According to PBE+D3(BJ), tetragonal ZnSn2CdO4 (I4mm) (on the lattice of MgSn2ZnO4) (remark: doubtful) has a hole effective mass (harmonic mean over directions) of 2.013 m_e. At the PBE level, Cd2Bi (P6/mmm) (on the lattice of In2Bi) (remark: doubtful) shows a mean density of states in a window of roughly ±0.2 eV centred on EF of 0.580 states/eV per atom. According to optB88-vdW, delta2-MoN has a mean density of states in a window of roughly ±0.2 eV centred on EF of 0.498 states/eV per atom and a mean carrier speed at the Fermi energy of 6.602 10⁵ m/s. As measured, unstrained GaAs (F-43m) has a band gap of 1.42 eV (300 K). At the HSE06 level, wurtzite GaAs (+1.5% biaxial strain in the (0001) plane) shows a theoretical direct band gap of 0.870 eV. Experimentally, FeP4 (C2/c) has a = 5.054, b = 10.407, c = 11.069 Å (crystal structure determination, on the paper's own axes). Experimentally, unstrained FeP4 (monoclinic, P21/c) has a density of 4.13 g/cm³ (298 K, X-ray density). At the PBEsol level, beta-FeP4 (-4.5% biaxial strain in the (001) plane) shows an a of 4.788 Å, a lattice parameter b of 9.844 Å, a lattice constant c of 11.16 Å, a density of 4.540 g/cm3, a ⟨dNN⟩ of 2.105 Å and a shortest Fe–neighbor distance in the first coordination shell of 2.082 Å. According to EAM (force field), tetragonal Ni2Fe3 (P4/mmm) (remark: doubtful: it relaxed to a cell whose proportions differ from the given one's by over 8%) has a cell volume per atom of 10.6 Å^3/atom. According to r2SCAN, YAH (AlYO3) (-2.4% uniaxial strain along [1-100], other dimensions held) has a hole effective mass (harmonic mean over directions) of 1.224 m_e, a strain energy of 6.268 meV per atom and a uniaxial tensile stress (negative in compression) of -6.799 GPa. According to PBE, hexagonal Ga2TlLa3In3 (P-6) has a density of 7.439 g/cm3, a ⟨dNN⟩ of 3.028 Å, an a of 7.857 Å, a lattice constant c of 4.614 Å and an average of the 12 shortest interatomic distances from the In site of 3.361 Å. At the PBE level, VZr3N4 (Cmmm) shows a theoretical electronic band gap of 0.00 eV. At the GLLB-SC level, Na2KS3 (Amm2) (remark: doubtful) shows an average electron effective mass of 0.53 m_e. At the PBE level, tetragonal Ni3CoSi8 (P4/mmm) shows a cell volume per atom of 13.2 Å^3/atom. According to LDA, rhombohedral Sn2STe (R-3m) (on the lattice of Pb2STe) has an elastic stiffness constant C44 of 43.65 GPa, a Hill-averaged Poisson ratio of 0.220, an aggregate compressional wave velocity VP of 3.805 km/s, a S-wave velocity of the polycrystalline material of 2.281 km/s and a Debye temperature ΘD from the average sound velocity of 247.2 K. According to rSCAN, GaAlSb2 (P-4m2) has a theoretical electronic band gap of 0.74 eV. At the LDA level, CuSiN2 (P-6m2) shows a lowest ω_opt(Γ) (< 0 if imaginary) of -238.8 1/cm. According to MACE-MPA-0 (machine-learned potential), tetragonal SnGa2Ti2Ge (P4mm) has a cell volume per atom of 18.0 Å^3/atom. At the GFN1-xTB (tight binding) level, SiGe7 (P-43m) (-1.6% biaxial strain in the (111) plane) shows a cell volume per atom of 23.5 Å^3/atom.